DFT results

We ran PET-OMat-S (machine-learned potential) on BaSnS2 (space group P2_1/c) (+3% isotropic strain within the (010) plane) and found that its V/N is 32.3 Å3/atom. Experiment gives unstrained BaSnS2 (P21/c) a volume of 28.57 Å³/atom (diffraction).
We ran SevenNet-l3i5 (machine-learned potential) on Sc2InN3 (space group P-3m1) and found that its V/N is 12.0 Å3/atom.